Computed values

Sr$_2$LiSiO$_4$F [P2$_1$/m, No. 11] / HSE06 / calculated widest gap near the Fermi level 6.803 eV / calculated gap between filled and empty levels 6.803 eV
GaIn$_4$P$_4$As [I$\bar{4}$m2, No. 119] / GW (G0W0 from PBEsol) / calculated widest gap near the Fermi level 0.977 eV / calculated gap between filled and empty levels 0.977 eV
CdHg2ZnTe4 [P-4m2], neutral Cd-on-Zn antisite, 32-atom cell / GW (G0W0 from r2SCAN) / calculated widest gap near the Fermi level 0.639 eV / calculated gap between filled and empty levels 0.639 eV
ordered Ga$_{0.75}$Al$_{0.25}$As [P2$_1$, No. 4], neutral gallium antisite on the arsenic site (site 4 of 4), simulation box of 64 atoms / HSE06 / calculated widest gap near the Fermi level 0.325 eV / calculated gap between filled and empty levels 0.325 eV [experiment: Ga0.75Al0.25As (alloy, F-43m): band gap 1.81 eV (film, 300 K, direct, reflectivity)]
LaOH [F$\bar{4}$3m, No. 216], fluorine dopant on an oxygen site, substituted fraction x = 1/8 / HSE06 / calculated widest gap near the Fermi level 4.498 eV / calculated gap between filled and empty levels 0.000 eV
Ag$_2$NaSbBr$_6$ [R3, No. 146], neutral copper interstitial, simulation box of 30 atoms / DD-RSH-CAM / calculated widest gap near the Fermi level 2.234 eV / calculated gap between filled and empty levels 2.234 eV / net spin moment of the cell 1 μB / largest spin moment on one atom 0.438 μB
wurtzite beryllium monoxide, phosphorus dopant on an oxygen site, x_P = 2.78% / HSE06 / calculated widest gap near the Fermi level 5.270 eV / calculated gap between filled and empty levels 0.000 eV / net spin moment of the cell 1 μB / largest spin moment on one atom 0.346 μB [experiment: undoped BeO (bromellite, P63mc): band gap 10.2 eV]
SrAgBiSe3 [P21/m] / optB86b-vdW / calculated widest gap near the Fermi level 0.793 eV / calculated gap between filled and empty levels 0.793 eV
HgCdSTe [R3m, No. 160], neutral cadmium antisite on the mercury site (next to 3 S and 1 Te), simulation box of 32 atoms / r2SCAN0 / calculated widest gap near the Fermi level 0.780 eV / calculated gap between filled and empty levels 0.780 eV
Pd$_3$K$_2$Te$_4$ [Fmmm, No. 69], arsenic dopant on a tellurium site, substituted fraction x = 1/16 / r2SCAN / calculated widest gap near the Fermi level 0.237 eV / calculated gap between filled and empty levels 0.000 eV
TiAlScO$_5$ [Cmc2$_1$, No. 36], sulfur dopant on an oxygen site (site 4 of 5), substituted fraction x = 1/30 / r2SCAN / calculated widest gap near the Fermi level 2.836 eV / calculated gap between filled and empty levels 2.836 eV
AuCrF$_6$ [R$\bar{3}$, No. 148] / HSE06 / calculated widest gap near the Fermi level 3.212 eV / calculated gap between filled and empty levels 1.984 eV / largest spin moment on one atom 2.726 μB
delafossite silver indium oxide / WC / calculated widest gap near the Fermi level 0.246 eV / calculated gap between filled and empty levels 0.246 eV [experiment: optical gap 2.1 eV (from a Tauc plot, at an unstated temperature, by diffuse reflectance, on a powder)]
Ba2SrNBi [P2/m], As substituting for Bi, 1 in 6 / HSE06 / calculated widest gap near the Fermi level 0.336 eV / calculated gap between filled and empty levels 0.336 eV
Li2PbGeS3Se [Cm], neutral Ge-on-Pb antisite, 32-atom cell / HSE06 / calculated widest gap near the Fermi level 2.604 eV / calculated gap between filled and empty levels 2.604 eV
Cd$_3$S$_2$Te [P6$_3$mc, No. 186] / HISS / calculated widest gap near the Fermi level 1.151 eV / calculated gap between filled and empty levels 1.151 eV
In$_5$As$_3$S$_3$ [Pm, No. 6], tin dopant on an indium site (next to 4 As), substituted fraction x = 1/15 / r2SCAN / calculated widest gap near the Fermi level 0.644 eV / calculated gap between filled and empty levels 0.000 eV
Cd$_3$BeMg$_2$Te$_6$ [P3m1, No. 156], antimony dopant on a tellurium site (site 3 of 6), x_Sb = 4.17% / BEEF-vdW (remark: doubtful: the moment doesn't fit the electron count, so bands are partly filled on this k-mesh) / calculated widest gap near the Fermi level 0.815 eV / calculated gap between filled and empty levels 0.000 eV
CrAgSrSe$_3$ [P2$_1$/m, No. 11], bromine dopant on a selenium site (next to 3 Ag and 1 Cr), x_Br = 8.33% / HSE06 (remark: doubtful) / calculated widest gap near the Fermi level 0.925 eV
PdCs$_2$I$_2$Br$_4$ [I4/mmm, No. 139], sulfur dopant on a bromine site, substituted fraction x = 1/16 / HSE06 / calculated widest gap near the Fermi level 1.109 eV / calculated gap between filled and empty levels 1.109 eV / net spin moment of the cell 1 μB / largest spin moment on one atom 0.529 μB
brownmillerite C2A, tantalum dopant on an aluminum site (4-fold site), substituted fraction x = 1/8 / DD-r2SCANH (remark: doubtful) / calculated widest gap near the Fermi level 3.922 eV
stannite copper cadmium germanium selenide [I$\bar{4}$2m, No. 121] / HSE06 / calculated widest gap near the Fermi level 0.850 eV / calculated gap between filled and empty levels 0.850 eV [experiment: band gap 1.2 eV (tetragonal stannite, single crystal, 300 K, optical absorption)]
ordered Mg$_{0.5}$Zn$_{0.5}$S [P$\bar{4}$m2, No. 115], antimony dopant on a sulfur site, substituted fraction x = 1/16 / HSE06 (remark: doubtful) / calculated widest gap near the Fermi level 1.242 eV
SbS$_2$, 2D form / HSE03 (remark: doubtful: the cell's symmetry or starting geometry may have kept it from a lower structure) / calculated widest gap near the Fermi level 1.969 eV / calculated gap between filled and empty levels 1.969 eV